Computed values

Ti2Al3 (C2/m), (001) surface / the study of adsorption in HSE06+D4 (starting from r2SCAN's structures) / ΔE_H* (HSE06+D4) -0.32 eV / ΔE_N* (HSE06+D4) -1.36 eV / E<sub>ads</sub>(H) − E<sub>ads</sub>(N) (HSE06+D4) 1.04 eV
K<sub>2</sub>MgI<sub>2</sub>Br<sub>2</sub> (I4/mmm) / DFT (r2SCAN) / incompressibility 18 GPa
CdInGaGeN<sub>4</sub> (I-4) / G0W0 with spin-orbit coupling / calculated E<sub>g</sub> 1.7 eV
SrGe2B2O8 (Pnma) / DFT (r2SCAN) / mass density 4.12 g/cm³ / energy relative to competing phases 6 meV per atom / atomisation energy per atom 5.85 eV per atom
Bi<sub>3</sub>Ni<sub>3</sub>O<sub>11</sub> (Pn-3) / DFT (r2SCAN) (remark: the magnetic order is undecided) / net magnetization 0.0 μB per atom
dibismuth tetroxide (Pna2<sub>1</sub>) / r2SCAN+rVV10 / volume 15 Å^3/atom [experiment: BiO2 (P21/m): volume 23.80 Å³/atom (298 K, diffraction)]
La2CuSiI (P63/mmc) / DFT (r2SCAN) / area-weighted mean surface energy from the Wulff construction 0.67 J/m^2 / fraction of the Wulff shape covered by the predominant {hkl} family 40 % / Wulff shape flatness 1.91 / particle elongation (Gibbs–Wulff construction) 1 / sphericity of the Wulff shape 0.89 / energy of formation of a 5 nm nanocrystal -0.854 eV per atom
Ti<sub>7</sub>MoN<sub>8</sub> (Fm-3m) / DFT (r2SCAN) / calculated E<sub>g</sub> 0.0 eV
niobium monoarsenide (Pmmn) / DFT-PBEsol / modulus of rigidity (G) 99 GPa / Young's modulus of elasticity 250 GPa
Ni6GaTe2 (Cmmm), (010) surface / RPBE / RPBE adsorption energy of COOH -0.17 eV / RPBE adsorption energy of HCOO -0.43 eV / DFT-RPBE adsorption energy of COOH relative to that of HCOO 0.27 eV
alpha-gallia(01-15) surface (R-3c) / r2SCAN+rVV10 / surface energy per unit area 1.8 J/m^2
CaF2-type nickel disilicide / DFT (r2SCAN) / formation energy -0.3 eV per atom [experiment: formation enthalpy -92.9 kJ/mol (298 K)]
Pt<sub>4</sub>CuAl (Cmmm) / DFT-PBEsol / incompressibility 243 GPa
rock-salt zirconium(II) oxide (Fm-3m) / DFT (r2SCAN) / formation energy -2.5 eV per atom
LaCu<sub>3</sub>As<sub>2</sub>(0001) surface (P-3m1) / DFT (r2SCAN) / surface energy per unit area 0.7 J/m^2
Ba<sub>2</sub>CeN<sub>2</sub> (R-3m) / r2SCAN+rVV10 / volume 25 Å^3/atom
CsSc6S9 (P-31m), (0001) surface / r2SCAN+rVV10 / E<sub>vac</sub> − E<sub>F</sub> 1.9 eV
Ca3Zn3Te2O12 (Ia-3d) / r2SCAN+rVV10 / formation energy -2.2 eV per atom
Zr<sub>2</sub>RuPd<sub>2</sub>(110) surface (I4/mmm) / DFT (r2SCAN) / E<sub>vac</sub> − E<sub>F</sub> 4.1 eV
Sc2Hf2ZrSi3 (Cmcm), (011) surface / DFT (r2SCAN) / E<sub>vac</sub> − E<sub>F</sub> 3.6 eV
CsMgBi (Pnma), (010) surface / r2SCAN+rVV10 / surface energy per unit area 0.4 J/m^2
Pd<sub>6</sub>Ga<sub>2</sub>B(211) surface (Fm-3m) / DFT-PBEsol / E<sub>vac</sub> − E<sub>F</sub> 4.8 eV
ordered Mg<sub>0.5</sub>Zn<sub>0.5</sub>Pt(112) surface (I4/mmm) / DFT (r2SCAN) / surface energy per unit area 1.4 J/m^2
Ba<sub>2</sub>HgSe<sub>2</sub> (P4/nmm) / r2SCAN+rVV10 / modulus of rigidity (G) 15 GPa / Young's modulus of elasticity 40 GPa